Computed values

| Crystal | Symmetry | System | experiment | Functional | Remark | Result |
|---|---|---|---|---|---|---|
| delta-Ni2Si | - | - | volume = 10.92 Å³/atom (diffraction) | r2SCAN+rVV10 | - | volume 10.6 Å³/atom |
| CoPt12Li3 | P4/mmm | - | - | MACE-MPA-0 (machine-learned potential) | - | elastic constant C44 104.4 GPa; Poisson's ratio (Hill average) 0.313; longitudinal speed of sound in a polycrystal 4.120 km/s; transverse speed of sound in a polycrystal 2.149 km/s; elastic Debye temperature 293.6 K |
| RbGaP | C2/m | - | - | GGA-PBEsol | - | mean electron effective mass 0.22 m_e |
| Al4Pt3 | R-3m, rhombohedral | - | - | r2SCAN meta-GGA | - | volume 15.4 Å³/atom |
| SnHf4C2As | P-6m2, hexagonal | - | - | DFT-LDA | - | volume 15.9 Å³/atom |
| Ga2STe2 | Imm2, orthorhombic | +1.5% equibiaxial strain in (100), other strain components zero | - | DFT-LDA | - | hole mass (harmonic mean over directions) 0.395 m_e |
| CrMg3N4 | C2/m, monoclinic | - | - | GGA-PBEsol | doubtful | hole mass (harmonic mean over directions) 1.179 m_e |
| YCuPbS3 | P21/m | - | - | PET-MAD-S 1.6 (machine-learned potential) | - | volume 21.8 Å³/atom |
| Ni6Pt4YLa | Immm, orthorhombic | ferromagnetic (010) planes stacked antiferromagnetically | - | r2SCAN meta-GGA | - | density of states within about 0.4 eV of the Fermi level 0.820 states/eV per atom; largest spin moment on one atom 0.590 μB |
| CaBa2O3 | P-3m1, trigonal | - | - | HSE06 hybrid DFT | - | formation energy -2.67 eV/atom |
| SrCrPO2 | P4/mmm | at 4 GPa | - | GGA-PBEsol | - | volume 13.3 Å³/atom |
| ZnZr2N | Cmcm, orthorhombic | - | - | MACE-MPA-0 (machine-learned potential) | - | shear modulus (Hill average) 75.12 GPa; Young's modulus (Hill average) 190.7 GPa; Poisson's ratio (Hill average) 0.270; longitudinal speed of sound in a polycrystal 5.868 km/s; transverse speed of sound in a polycrystal 3.296 km/s; elastic Debye temperature 435.9 K |
| Bi3InAg2 | Amm2, orthorhombic | +1.5% biaxial strain parallel to (001) | - | PET-OMat-S (machine-learned potential) | doubtful: it relaxed to a cell whose proportions differ from the given one's by over 8% | energy relative to the unstrained cell 3.853 meV/atom; mean in-plane stress, positive in tension 1.371 GPa |
| ordered Al2Te1.5Se1.5 | Cm, monoclinic | - | - | HSE06 hybrid DFT | - | mean distance from the Se site to its 3 nearest neighbours 2.441 Å |
| In2Al4PSb5 | Cm | -2.4% biaxial strain in the (001) plane | - | ωB97X | - | calculated band gap 5.31 eV |
| CuIn3O | P4/mbm, tetragonal | - | - | GGA-PBEsol | without LO-TO splitting | highest zone-center phonon frequency 184 cm-1 |